First-principles data

Ta2W2SSe7 [P3m1], neutral Ta vacancy (site 1 of 2), 48-atom cell, from the pure elements
functional: vdW-DF3-opt2
remark: doubtful: it includes the strain energy of another functional's geometry
defect formation energy: 3.67 eV

Ca3InN3 [Cmcm]
functional: SevenNet-l3i5 (machine-learned potential)
lowest optical phonon at the zone centre (negative if imaginary): 89.92 cm⁻¹

ScHf2Zn9 [C2/m]
functional: DFT-HSE06
calculated band gap: 0.00 eV

CaMgSb [I4/mmm]
functional: r2SCAN+SOC
remark: doubtful: it includes the strain energy of another functional's geometry
energy of formation: -0.87 eV per atom

Ba2PoMnO6 [Fm-3m], (110) surface, 5.8 Å film
functional: HSE12
remark: not the ground state
calculated band gap: 3.50 eV

TaNbWMo [P4mm], (110) slab, 11.3 Å thick film
functional: DFT-r2SCAN
surface energy: 2.90 J/m²

cubic CdSe [F-43m]
functional: PET-MAD-S 1.6 (machine-learned potential)
volume: 28.9 Å³ per atom
measured: CdSe (P63mc): volume 28.05 Å³/atom (diffraction)

Ba2NiBiO6 [Fm-3m], Ge atom occupying a Ni lattice site (Ge_Ni), 1/4 substitution
functional: DFT-PBEsol
substitution energy: -3.21 eV

Sr2IrNi [R3m], Ru atom occupying an Ir lattice site (Ru_Ir), 1/7 substitution
functional: r2SCAN+rVV10
density of states within about 0.4 eV of the Fermi level: 0.918 states/eV per atom
spin polarisation near the Fermi level: -14.95 %
net spin moment of the cell: 3.186 μB
largest spin moment on one atom: 1.069 μB

Nb4GaGe [P4/mcc]
functional: PET-OMAD-S (machine-learned potential)
volume: 16.7 Å³ per atom

Sr2Cu2Zn [Immm]
functional: PET-OMat-S (machine-learned potential)
shear modulus (Hill average): 14.79 GPa
Young's modulus (Hill average): 38.13 GPa
Poisson's ratio (Hill average): 0.289
longitudinal speed of sound in a polycrystal: 3.218 km/s
transverse speed of sound in a polycrystal: 1.754 km/s
elastic Debye temperature: 198.2 K

Pd4Cu [I4/mmm], Ni substituting for Cu, 1 in 5
functional: PET-OMat-S (machine-learned potential)
substitution energy: 0.27 eV

perovskite ZnGeO3 [Pnma], Fe atom occupying a Zn lattice site (Fe_Zn), 1/8 substitution
functional: DFT-HSE06
remark: doubtful: it includes the strain energy of another functional's geometry
substitution energy: -0.07 eV

Sr2NbO4 [I4/mmm], (100) slab, 6.0 Å thick film
functional: DFT-HSE06
density of states within about 0.2 eV of the Fermi level: 0.263 states/eV per atom

Sc3HfN4 [Cmmm]
functional: DFT-PBEsol
volume: 11.2 Å³ per atom

BiTeCl [P6_3mc], 2D sheet, 1-layer-thick film
functional: r2SCAN+D3(BJ)
mean electron mass: 0.16 electron masses

Mg6CuZn [I4/mmm], (100) surface, 4.4 Å film
functional: DFT-HSE06
calculated band gap: 0.00 eV

NaReO4 [I4_1/a], (001) slab, 8.7 Å thick film
functional: DFT-r2SCAN
ionization potential: 8.45 eV

MoNi2Al [P4/mmm]
functional: DFT-PBEsol
volume: 12.2 Å³ per atom

Ba2ScZrO6 [Fm-3m], S atom occupying an O lattice site (S_O), 1/18 substitution
functional: DFT-HSE06
density of states within about 0.4 eV of the Fermi level: 0.463 states/eV per atom

Pb5Sn2Se7 [Immm], neutral Se vacancy (site 4 of 4), 28-atom cell, from the pure elements
functional: DFT-r2SCAN
defect formation energy: 2.54 eV

Hf4Cu4Ge2Si2Bi3Sb [Fmm2]
functional: DFT-HSE06
remark: doubtful: it includes the strain energy of another functional's geometry
energy of formation: -0.24 eV per atom

SrHfO3 [Cmcm], Mg atom occupying a Sr lattice site (Mg_Sr) (4-fold site), 1/8 substitution
functional: DD-r2SCANH
calculated widest gap near the Fermi level: 6.827 eV
calculated gap between filled and empty levels: 6.827 eV
measured: undoped SrHfO3 (cubic perovskite, Pm-3m): band gap 6.1 eV

MgLaRu2Ge2 [P4mm], neutral antisite Ge on the Ru sublattice (Ge_Ru), pure-element reservoirs, 24-atom supercell
functional: DFT-HSE06
remark: doubtful: it includes the strain energy of another functional's geometry
defect formation energy: 2.60 eV